rhombohedral ordered In₀.₂₅Ga₀.₂₅Al₀.₅Sb in R3m, No. 160 by SevenNet-l3i5 (machine-learned potential) → lowest optical phonon frequency at Γ (imaginary shown as negative) 28.88 cm-1
monoclinic ZrSnS₄ in C2/m, No. 12, on the lattice of ZrTiS4 by rev-vdW-DF2 → DOS within ~0.2 eV of EF 0.096 states/eV per atom, Hill-averaged shear modulus GH 28.37 GPa, VRH-averaged elastic modulus E 73.37 GPa, Poisson's ratio (Hill) 0.293
quaternary Heusler CrFeCoGe in F-43m by MACE-MPA-0 (machine-learned potential) (remark: without LO-TO splitting) → highest-frequency Γ mode without LO–TO splitting 221 cm-1
tetragonal Cu₆TaVTe₈ in P4̄m2, No. 115, +2% biaxial strain in the (110) plane by HSE06 hybrid DFT → atomic volume 27.7 Å3/atom
tetragonal MgPb₃S₂SeTe in I4mm, No. 107, -0.8% uniaxial strain along [110] by MS1 → theoretical smallest direct gap 0.893 eV
tetragonal Cu₂RhAl₃ in P4/mmm, No. 123 by HSE06 hybrid DFT (remark: doubtful: it includes the strain energy of another functional's geometry) → formation energy per atom -0.59 eV per atom
orthorhombic Y₄PbPTe₂ in Imma, No. 74 by HSE03 → atomic volume 28.1 Å3/atom
Bi3S4 in R-3m by DFT-LDA → atomic volume 24.7 Å3/atom
orthorhombic Bi in Pnma, No. 62 by DFT-LDA → atomic volume 32.6 Å3/atom; vs expt.: Bi (R-3m): volume 35.39 Å³/atom (diffraction)
IrSb in Fm-3m by DFT (PBEsol) → DOS within ~0.2 eV of EF 0.541 states/eV per atom, average electron speed at the Fermi level 7.397 10⁵ m/s, Hill-averaged shear modulus GH 42.95 GPa, VRH-averaged elastic modulus E 118.7 GPa, total-energy difference E − E_P63/mmc 397.6 meV atom⁻¹, Poisson's ratio (Hill) 0.382
chalcopyrite ZnGeAs₂, at 0.5 GPa by PET-OMAD-S (machine-learned potential) → Hill-averaged shear modulus GH 36.94 GPa, VRH-averaged elastic modulus E 93.75 GPa, C11 100.5 GPa, C12 52.96 GPa, C13 50.49 GPa, C33 100.1 GPa
L12 Ni₃In, +1.5% shear strain between [001] and [110] by optB86b-vdW → DOS within ~0.2 eV of EF 1.040 states/eV per atom, average electron speed at the Fermi level 2.306 10⁵ m/s, spin polarization near the Fermi level -48.12 %, largest local magnetic moment (spin contribution) 0.251 Bohr magnetons, energy difference ΔE with respect to the unstrained lattice 0.878 meV atom⁻¹, τ_shear 1.462 GPa
tetragonal NiPdCu₄Zn₆ in I4/mmm, No. 139 by r2SCAN meta-GGA (remark: doubtful: the k-mesh, or the interpolation on it, may be too coarse) → unit-cell edge length a 4.045 Å, cell length c 18.46 Å
Mg4MnSTe4 in I-4 by HSE06 hybrid DFT → largest local magnetic moment (spin contribution) 4.486 Bohr magnetons
Ta3V4 in I4/mmm by HSE06 hybrid DFT → formation energy per atom 0.01 eV per atom
triclinic ordered GaAlTe₂.₅Se₀.₅ in P1, No. 1 by PET-OMat-S (machine-learned potential) → atomic volume 31.9 Å3/atom
Gd2B3C2 in Cmmm, +1.5% uniaxial strain along [001], other dimensions held by DFT (PBEsol) → average nearest-neighbor distance 1.782 Å, shortest bond length from C to its first coordination sphere 1.441 Å, maximum first-shell C–neighbour separation r_max 1.531 Å
cubic Rb₂AgNiF₆ in Fm3̄m, No. 225 by r2SCAN meta-GGA → formation energy per atom -2.38 eV per atom
Cs2Li4ReO6 in P-3m1 by DFT (PBEsol) → atomic volume 13.0 Å3/atom
rhombohedral CsCrTe₂ in R3m, No. 160, at 1 GPa by HSE06 hybrid DFT → theoretical band gap 1.05 eV
InGaAlSb3 in I4mm by r2SCAN-L → theoretical band gap 0.00 eV
monoclinic ScTa₅ in Cm, No. 8, at 1 GPa by r2SCAN meta-GGA → DOS within ~0.2 eV of EF 0.949 states/eV per atom
cubic Mn₂IrIn in F4̄3m, No. 216 by DFT-LDA → DOS within ~0.2 eV of EF 0.726 states/eV per atom, average electron speed at the Fermi level 3.044 10⁵ m/s, spin polarization near the Fermi level -16.03 %, largest local magnetic moment (spin contribution) 3.352 Bohr magnetons
Al5Sc3 in Cmmm by PET-OMAD-S (machine-learned potential) (remark: without LO-TO splitting) → highest-frequency Γ mode without LO–TO splitting 303 cm-1
tetragonal Mn₂NiZnC in P4/mmm, No. 123, spins parallel by r2SCAN meta-GGA (remark: doubtful) → atomic volume 11.9 Å3/atom
tetragonal Ni₃HgAl₂ in P4/mmm, No. 123 by SG4 → DOS within ~0.2 eV of EF 0.470 states/eV per atom
CdO in Fm-3m by HSE06 hybrid DFT → theoretical smallest direct gap 2.155 eV; vs expt.: smallest direct gap 2.29 eV (polycrystal, optical, degenerate n-type, annealed at 1000 C, Burstein shifted, photocurrent spectroscopy)
orthorhombic KAlTe₂ in Immm, No. 71 by DFT (PBEsol) → total-energy difference E − E_C2/c 49.89 meV atom⁻¹
CO₂-III by r2SCAN+D3(BJ) (remark: doubtful: two programs disagree under rVV10) → atomic volume 13.9 Å3/atom; vs expt.: CO2 (Pa-3): volume 14.82 Å³/atom (150 K, diffraction)
tetragonal Hf₂PdAs₄ in P4̄m2, No. 115 by DFT (PBEsol) → atomic volume 18.2 Å3/atom
orthorhombic InBPSb in P222₁, No. 17 by r2SCAN meta-GGA → D_calc 5.406 g cm⁻³, average nearest-neighbor distance 2.257 Å, unit-cell edge length a 4.841 Å, unit-cell parameter b 7.297 Å, cell length c 4.841 Å, B-site bond length averaged over the 4 nearest neighbours 2.111 Å
tetragonal NbCrIr₆ in P4/mmm, No. 123 by SevenNet-l3i5 (machine-learned potential) → Hill-averaged shear modulus GH 137.3 GPa, VRH-averaged elastic modulus E 359.6 GPa, C11 524.5 GPa, C12 178.7 GPa, C13 246.0 GPa, C33 443.2 GPa